First-principles data

r2SCAN run on trigonal In6P3AsSb2 (P3m1), ε_[0001] = -1%, uniaxial finished: volume = 29.1 Å³/atom
MACE-MPA-0 (machine-learned potential) run on cubic In3AlO (Pm-3m) finished: volume = 20.7 Å³/atom
PET-MAD-S 1.6 (machine-learned potential) run on InB3AsSb3 (Pmm2) finished: volume = 21.3 Å³/atom
vdW-DF2 run on tetragonal cobalt distannide (I4/mcm) finished: volume = 20.9 Å³/atom [observed: volume 18.42 Å³/atom (diffraction)]
r2SCAN run on BaSr3Pb4Bi4S2 (Amm2) finished: volume = 37.2 Å³/atom
PBEsol run on AgMnF3 (Pm-3m) finished: volume = 13.6 Å³/atom
rigid-ion Morse (force field) run on Ba2TiSnO6 (Fm-3m), -0.75% biaxial strain in the (001) plane finished: volume = 13.3 Å³/atom
PBEsol run on hexagonal ScFe3B2 (P6/mmm) finished: volume = 10.3 Å³/atom
r2SCAN run on orthorhombic FeBi2O6 (Pnnm) finished: volume = 14.4 Å³/atom
PBEsol run on hexagonal HfPdSb (P-62m) finished: volume = 19.0 Å³/atom
SG4 run on Cu2GaAlSe4 (Aem2) finished: volume = 21.4 Å³/atom
r2SCAN run on Ba4Zn2N2AsP (Pm) finished: volume = 25.6 Å³/atom
SevenNet-0 (machine-learned potential) run on rhombohedral Mo3Co3Cu (R3m) finished: volume = 13.4 Å³/atom
LDA run on orthorhombic Pd4AuCuSn2 (Pmmm) finished: volume = 15.5 Å³/atom
PET-OMAD-S+D3(BJ) (machine-learned potential) run on orthorhombic HfGeSeTe3 (Cmc21) finished: volume = 25.4 Å³/atom
PET-OMAD-S (machine-learned potential) run on orthorhombic Ag2HgSiSe4 (Pmn21) finished: volume = 25.0 Å³/atom
PBEsol run on orthorhombic ScZr5Co6 (Immm), spin-restricted finished: volume = 15.3 Å³/atom
MACE-MPA-0 (machine-learned potential) run on tetragonal Hf2Pt2Co2ZnGa (P-4m2), pressure: 3 GPa finished: volume = 14.9 Å³/atom
PET-OMat-S (machine-learned potential) run on tetragonal MoMnAs (P4/nmm) finished: volume = 15.8 Å³/atom
LDA run on Ba2CoNaN (P4/mmm) finished: volume = 23.2 Å³/atom
PET-MAD-S 1.6 (machine-learned potential) run on tetragonal calcium selenate (I41/a) finished: volume = 12.4 Å³/atom
PBEsol run on Pd2Pt7AuAg (Cm), -0.5% biaxial strain in the (010) plane finished: volume = 15.1 Å³/atom
rSCAN run on cubic lead sulphide (Pm-3m) finished: volume = 23.9 Å³/atom [observed: PbS (Fm-3m): volume 25.98 Å³/atom (200 K, diffraction)]
PBEsol run on trigonal Co2Pt (P-3m1), -1% equibiaxial strain in (0001) finished: volume = 12.1 Å³/atom
rVV10 run on trigonal TaZrSTe3 (P3m1) finished: volume = 27.4 Å³/atom
PBEsol run on monoclinic Ti2NbAl9 (C2/m), +1% equibiaxial strain in (001) finished: volume = 15.8 Å³/atom
rVV10 run on monoclinic C16H10HgN4S4 (C2), pressure: 1 GPa finished: volume = 11.5 Å³/atom [observed: C16H10HgN4S4 (C2) at ambient pressure: volume 12.51 Å³/atom (105 K, diffraction)]
r2SCAN run on Rb5AgAs2 (R-3m) finished: volume = 36.3 Å³/atom
LDA run on trigonal TiSnPtSe6 (P3m1), ε_[1-100] = +1%, uniaxial finished: volume = 22.0 Å³/atom
PET-OMat-S (machine-learned potential) run on hexagonal Mg12Zn2In3Ga (P-6), +2% equibiaxial strain in (10-10) finished: volume = 22.0 Å³/atom
SevenNet-0 (machine-learned potential) run on cubic CrNi2Al (Fm-3m) finished: volume = 12.1 Å³/atom
MACE-MPA-0+D3(BJ) (machine-learned potential) run on trigonal YSiTe3 (P-31m) finished: volume = 32.0 Å³/atom